When Fr2NaGaCl5F (I4mm, No. 107) ([110]–[001] shear strain: +3.6%) is calculated with PET-MAD-S 1.6 (machine-learned potential), the elastic strain energy is 1.606 meV atom⁻¹ and the shear stress σs is 0.584 GPa.
We ran WC on AgMnInTe3 (P1, No. 1) (+3% biaxial strain parallel to (100)) and found that its net magnetic moment μ is 0.00 μB/atom.
When KMg4Sb3 (R-3m, No. 166) (+2% biaxial strain parallel to (0001)) is calculated with evGW0@r2SCAN, the calculated energy band gap is 1.43 eV.
We ran MACE-MPA-0 (machine-learned potential) on ZrPd2Au (I4/mmm, No. 139) (remark: without LO-TO splitting) and found that its highest-frequency Γ mode without LO–TO splitting is 163 cm⁻¹.
We ran LDA+SOC on IrPdO4 (Cmmm, No. 65) (+1.5% biaxial strain parallel to (001)) and found that its net magnetic moment μ is 0.00 μB/atom.
We ran SevenNet-0 (machine-learned potential) on ScHfS (P4/nmm) and found that its frequency of the lowest Γ-point optical mode (negative values denote imaginary frequencies) is 58.87 cm⁻¹.
When CdZn3Se2STe (Cm, No. 8) is calculated with PBEsol, the atomic volume is 24.2 Å³/atom.
When W2IrNi (Pmmm, No. 47) is calculated with LDA, the formation energy per atom is -0.13 eV atom⁻¹.
We ran PBEsol on SiGe2 (Pnnm) and found that its frequency of the lowest Γ-point optical mode (negative values denote imaginary frequencies) is 55.68 cm⁻¹.
We ran r2SCAN on tetragonal barium metatitanate (P4mm, No. 99) (-2.4% biaxial strain parallel to (110)) and found that its atomic volume is 12.5 Å³/atom. As measured, unstrained BaTiO3 (P4mm) has a volume of 12.85 Å³/atom (diffraction).
We ran HSE06 on Pb3MgSnS5 (R3m, No. 160) and found that its formation energy per atom is -0.69 eV atom⁻¹.
When Rb2OsO2F4 (C2/m) (+1.5% shear strain between [010] and [100]) is calculated with r2SCAN+D3(BJ)-ATM (remark: without LO-TO splitting), the highest-frequency Γ mode without LO–TO splitting is 957 cm⁻¹.
When Na2CuPS4 (I-4, No. 82) (constrained to the Ag2CuPS4 lattice) is calculated with PBEsol (remark: without LO-TO splitting), the highest-frequency Γ mode without LO–TO splitting is 557 cm⁻¹.
When Ca2VO4 (I4/mmm) is calculated with rMS-RPBEl, the calculated energy band gap is 0.00 eV.
We ran r2SCAN on Sb2GaP3 (R3, No. 146) and found that its atomic volume is 25.4 Å³/atom.
When Mg2Zr3Cu (P4/mmm, No. 123) is calculated with r2SCAN, the atomic volume is 20.5 Å³/atom.